Simulation summary

* ReWS$_{2}$Se$_{2}$ in P3m1: PBE+D3(BJ) theoretical density 8.949 g/cm3, avg. NN distance r$_{NN}$ 2.443 Å, unit-cell edge length a 3.186 Å, lattice constant c 12.50 Å, average W-site bond length (6 nearest neighbors) 2.468 Å
* lonsdaleite (carbon) in P6$_{3}$/mmc: PBEsol theoretical density 3.537 g/cm3, avg. NN distance r$_{NN}$ 1.536 Å, unit-cell edge length a 2.501 Å, lattice constant c 4.164 Å, average C-site bond length (4 nearest neighbors) 1.542 Å; vs experiment: a = 2.49, c = 4.144 Å (diffraction); C (phase not stated): density 3.5 g/cm³ (293 K, higher of two allotrope values)
* nickel selenide in F$\bar{4}$3m: PBEsol theoretical density 6.317 g/cm3, avg. NN distance r$_{NN}$ 2.274 Å, unit-cell edge length a 5.251 Å, average Ni-site bond length (4 nearest neighbors) 2.274 Å; vs experiment: NiSe (phase not stated): density 7.2 g/cm³ (300 K)
* Sn$_{8}$SSe$_{7}$ in Cm: rev-vdW-DF2 theoretical density 5.912 g/cm3, avg. NN distance r$_{NN}$ 2.753 Å, unit-cell edge length a 8.904 Å, b 8.352 Å, lattice constant c 11.59 Å, angle between the a and c axes of the conventional cell 90.04 deg
* CuCo3 in R-3m: PBE theoretical density 8.957 g/cm3, avg. NN distance r$_{NN}$ 2.473 Å, unit-cell edge length a 2.496 Å, lattice constant c 24.78 Å, average Cu-site bond length (12 nearest neighbors) 2.534 Å
* SnGeO$_{4}$ in Cmmm: PBEsol theoretical density 6.546 g/cm3, avg. NN distance r$_{NN}$ 1.929 Å, unit-cell edge length a 6.451 Å, b 6.562 Å, lattice constant c 3.060 Å, average Sn-site bond length (6 nearest neighbors) 2.050 Å
* Sc$_{2}$AgS$_{4}$ in I4/mmm: PBE theoretical density 3.525 g/cm3, avg. NN distance r$_{NN}$ 2.337 Å, unit-cell edge length a 4.783 Å, lattice constant c 13.42 Å, mean distance between the Sc site and its first-shell neighbors 2.296 Å
* MoSnSSe$_{3}$ in P3m1: rVV10 theoretical density 5.766 g/cm3, avg. NN distance r$_{NN}$ 2.654 Å, unit-cell edge length a 3.535 Å, lattice constant c 12.87 Å, average Sn-site bond length (6 nearest neighbors) 2.759 Å
* LuNbO4 in P-4m2: PBEsol theoretical density 8.304 g/cm3, avg. NN distance r$_{NN}$ 2.065 Å, unit-cell edge length a 3.536 Å, lattice constant c 5.306 Å, average Lu-site bond length (4 nearest neighbors) 2.131 Å
* AlNaTe$_{2}$ in I4/mcm: PBEsol theoretical density 4.528 g/cm3, avg. NN distance r$_{NN}$ 2.834 Å, unit-cell edge length a 8.126 Å, lattice constant c 6.780 Å, average Al-site bond length (4 nearest neighbors) 2.648 Å; vs experiment: a = 8.31 Å
* LaPbAlTiO6 in F-43m, +3% uniaxial strain along [001]: PBEsol theoretical density 7.450 g/cm3, avg. NN distance r$_{NN}$ 2.066 Å, smallest first-neighbour distance of titanium 1.933 Å, distance from Ti to its farthest first-shell neighbor 1.995 Å, average lateral strain -0.838 %
* BiTiSr$_{2}$O$_{6}$ in P4/mmm: PBE theoretical density 6.038 g/cm3, avg. NN distance r$_{NN}$ 2.173 Å, unit-cell edge length a 4.176 Å, lattice constant c 8.326 Å, average Bi-site bond length (6 nearest neighbors) 2.147 Å